DFT results

1T-hafnium diselenide (space group P3̄m1) | GW (G₀W₀@PBE) | calculated smallest valence-to-conduction band gap at the same k-point 2.208 eV [measured: smallest direct gap 2.02 eV (1T, reflectivity)]